DFT results

Q: What does PBEsol on HSE06 bands + spin-orbit coupling give for zinc-blende BeS (space group F-43m) (under an applied pressure of 6 GPa)?
A: The 300 K electron mobility averaged over x, y and z is 784.0 cm²/Vs and the hole mobility μh at 300 K (averaged over directions) is 210.7 cm²/Vs.

Task: estimate the PBEsol on HSE06 bands + spin-orbit coupling result for wurtzite BeO (-1.5% (0001) biaxial strain).
Answer: 300 K electron mobility averaged over x, y and z 433.6 cm²/Vs, μn (∥ strain plane, avg., 300 K) 422.3 cm²/Vs and out-of-plane electron mobility at 300 K under in-plane strain 456.2 cm²/Vs

Task: estimate the PBEsol on HSE06 bands + spin-orbit coupling result for 2H-SnS2.
Answer: 300 K electron mobility averaged over x, y and z 77.08 cm²/Vs, μn (⊥ c, T = 300 K) 81.70 cm²/Vs, μe along c at 300 K 67.84 cm²/Vs, μn (∥ strain plane, avg., 300 K) 81.70 cm²/Vs, out-of-plane electron mobility at 300 K under in-plane strain 67.84 cm²/Vs and hole mobility μh at 300 K (averaged over directions) 15.78 cm²/Vs
Experimentally, it has an electron mobility of 50 cm²/(V s) (single crystal).

Task: estimate the PBEsol on HSE06 bands + spin-orbit coupling result for AlBN2 (space group P-4m2).
Answer: 300 K electron mobility averaged over x, y and z 661.2 cm²/Vs, μn (⊥ c, T = 300 K) 774.4 cm²/Vs, μe along c at 300 K 434.8 cm²/Vs, μn (∥ strain plane, avg., 300 K) 774.4 cm²/Vs, out-of-plane electron mobility at 300 K under in-plane strain 434.8 cm²/Vs and hole mobility μh at 300 K (averaged over directions) 92.83 cm²/Vs

Task: estimate the PBEsol on HSE06 bands + spin-orbit coupling result for zinc-blende CdTe (space group F-43m).
Answer: 300 K electron mobility averaged over x, y and z 1284 cm²/Vs, μn (∥ strain plane, avg., 300 K) 1284 cm²/Vs, out-of-plane electron mobility at 300 K under in-plane strain 1284 cm²/Vs, hole mobility μh at 300 K (averaged over directions) 100.7 cm²/Vs, μp (∥ strained plane, avg., 300 K) 100.7 cm²/Vs and hole mobility perpendicular to the strained plane at 300 K 100.7 cm²/Vs
Measurements on it find an electron mobility of 1000 cm²/(V s) (zinc blende, approximate) and a hole mobility of 100 cm²/(V s) (maximum value).

Q: What does PBEsol on HSE06 bands + spin-orbit coupling give for SrMg2N2 (space group P-3m1) (-0.8% (0001) biaxial strain)?
A: The 300 K electron mobility averaged over x, y and z is 192.6 cm²/Vs, the μn (∥ strain plane, avg., 300 K) is 181.6 cm²/Vs and the out-of-plane electron mobility at 300 K under in-plane strain is 214.7 cm²/Vs.

Task: estimate the PBEsol on HSE06 bands + spin-orbit coupling result for zinc-blende ZnSe (space group F-43m) (-2% biaxial strain in the (111) plane).
Answer: 300 K electron mobility averaged over x, y and z 831.6 cm²/Vs, μn (∥ strain plane, avg., 300 K) 808.9 cm²/Vs, out-of-plane electron mobility at 300 K under in-plane strain 877.0 cm²/Vs, hole mobility μh at 300 K (averaged over directions) 123.9 cm²/Vs, μp (∥ strained plane, avg., 300 K) 158.5 cm²/Vs and hole mobility perpendicular to the strained plane at 300 K 54.65 cm²/Vs
In experiments on unstrained ZnSe (sphalerite, F-43m), the electron mobility is 540 cm²/(V s) (298 K). In experiments on unstrained ZnSe (zincblende, F-43m), the hole mobility is 28 cm²/(V s) (300 K, intrinsic).

Task: estimate the PBEsol on HSE06 bands + spin-orbit coupling result for sphalerite (ZnS).
Answer: 300 K electron mobility averaged over x, y and z 463.3 cm²/Vs, μn (∥ strain plane, avg., 300 K) 463.3 cm²/Vs, out-of-plane electron mobility at 300 K under in-plane strain 463.3 cm²/Vs, hole mobility μh at 300 K (averaged over directions) 47.62 cm²/Vs, μp (∥ strained plane, avg., 300 K) 47.62 cm²/Vs and hole mobility perpendicular to the strained plane at 300 K 47.62 cm²/Vs
In experiments on it, the electron mobility is 165 cm²/(V s) (cubic, 300 K) and the hole mobility is 0.001 m²/(V s), or 10 cm²/(V s) (cubic, 298 K).

Task: estimate the PBEsol on HSE06 bands + spin-orbit coupling result for ScInAl2N4 (space group R3m).
Answer: 300 K electron mobility averaged over x, y and z 150.1 cm²/Vs, μn (⊥ c, T = 300 K) 164.9 cm²/Vs, μe along c at 300 K 120.5 cm²/Vs, hole mobility μh at 300 K (averaged over directions) 91.47 cm²/Vs, basal-plane hole mobility at 300 K 41.94 cm²/Vs and μh along c at 300 K 190.5 cm²/Vs

Task: estimate the PBEsol on HSE06 bands + spin-orbit coupling result for zinc-blende GaP.
Answer: 300 K electron mobility averaged over x, y and z 281.6 cm²/Vs and hole mobility μh at 300 K (averaged over directions) 237.4 cm²/Vs
Measurements on it find an electron mobility of 0.019 m²/(V s) (293 K) and a hole mobility of 150 cm²/(V s) (298 K).

Task: estimate the PBEsol on HSE06 bands + spin-orbit coupling result for CdZn3O4 (space group P-43m).
Answer: 300 K electron mobility averaged over x, y and z 330.7 cm²/Vs

Q: What does PBEsol on HSE06 bands + spin-orbit coupling give for 3C-SiC (space group F-43m) (uniaxial [110] strain of -1.6%)?
A: The 300 K electron mobility averaged over x, y and z is 2357 cm²/Vs, the electron mobility parallel to the applied stress at 300 K is 2014 cm²/Vs, the mean electron mobility transverse to the applied stress at 300 K is 2528 cm²/Vs, the hole mobility μh at 300 K (averaged over directions) is 366.8 cm²/Vs, the longitudinal hole mobility μh (along the stress, T = 300 K) is 766.5 cm²/Vs and the mean transverse hole mobility μh (⊥ loading axis, T = 300 K) is 166.9 cm²/Vs.
Experiment gives unstrained SiC (3C, F-43m) a hole mobility of 40 cm²/(V s) (298 K). Experiment gives unstrained SiC (F-43m) an electron mobility of 800 cm²/(V s) (295 K, Hall mobility).